Simulation summary

Task: estimate the DFT (r2SCAN) result for ScIn6GaN8 [P3m1, #156].
Answer: volume per atom 14.9 Å^3/atom

Task: estimate the optB88-vdW result for Cu2Sc2STe3 [C2, #5].
Answer: volume per atom 23.9 Å^3/atom

Q: What does PET-OMAD-S (machine-learned potential) give for Na2InBiI6 [R3]?
A: The volume per atom is 40.5 Å^3/atom.

Q: What does DFT (r2SCAN) give for Be3HgS4 [Cmmm, #65]?
A: The volume per atom is 14.8 Å^3/atom.

Q: What does AM05 give for KLaO2 [R-3m] (at 2.5 GPa)?
A: The volume per atom is 17.8 Å^3/atom.
As measured, KLaO2 (R-3m) at ambient pressure has a volume of 18.49 Å³/atom (diffraction).

Task: estimate the r2SCAN+rVV10 result for Y2CuGe [Amm2].
Answer: volume per atom 22.3 Å^3/atom

Q: What does hybrid DFT (HSE06) give for Na6H4IBr [C2/m, #12]?
A: The volume per atom is 20.1 Å^3/atom.

Q: What does DFT (r2SCAN) give for orthorhombic Cu3Ge?
A: The volume per atom is 12.4 Å^3/atom.

Task: estimate the DFT (r2SCAN) result for ScAgGa [Amm2, #38].
Answer: volume per atom 18.4 Å^3/atom

Task: estimate the DFT-PBEsol result for LaHf2CoIr [Cmcm].
Answer: volume per atom 20.5 Å^3/atom

Task: estimate the r2SCAN+rVV10 result for MoHf2S6 [R-3, #148].
Answer: volume per atom 21.1 Å^3/atom

Task: estimate the MS-PBEl result for Sc2Pd2AgAu [Amm2, #38].
Answer: volume per atom 17.7 Å^3/atom

Q: What does PBEsol+D3(BJ) give for CdTe?
A: The volume per atom is 33.0 Å^3/atom.
When it is measured, the volume is 34.01 Å³/atom (diffraction).

Q: What does DFT (r2SCAN) give for MnFeZn4 [P4/mmm, #123] (uniaxially strained by +0.8% along [100])?
A: The volume per atom is 13.7 Å^3/atom.

Q: What does HSE03 give for Fe4SbAs [Imma, #74]?
A: The volume per atom is 15.8 Å^3/atom.

Q: What does DFT (r2SCAN) give for La2PdCuGe2 [P-6m2, #187] (at a pressure of 3 GPa)?
A: The volume per atom is 21.9 Å^3/atom.

Task: estimate the r2SCAN+D3(BJ) result for CsCdBiBr6 [P312].
Answer: volume per atom 40.7 Å^3/atom

Q: What does r2SCAN+SOC give for YRu2GeSi [Fmm2]?
A: The volume per atom is 17.1 Å^3/atom.

Q: What does DFT (LDA) give for B19 WIr [Pmma]?
A: The volume per atom is 14.6 Å^3/atom.
When it is measured, the volume is 14.78 Å³/atom (diffraction).

Q: What does HISS give for Cd3ZnO4 [P-43m, #215]?
A: The volume per atom is 14.8 Å^3/atom.

Task: estimate the DFT (r2SCAN) result for SnGe12Si3 [P3m1, #156].
Answer: volume per atom 22.9 Å^3/atom

Task: estimate the rVV10 result for SnGeS4 [P2_1, #4].
Answer: volume per atom 26.9 Å^3/atom

Task: estimate the r2SCAN+D3(BJ) result for Rb2VCl3F [Immm, #71] (uniaxially strained by +0.8% along [001]) (remark: not the ground state).
Answer: volume per atom 24.8 Å^3/atom

Q: What does GFN1-xTB (tight binding) give for In4NP3 [R3m, #160] (biaxial ε∥ = +2%, (0001) plane)?
A: The volume per atom is 25.0 Å^3/atom.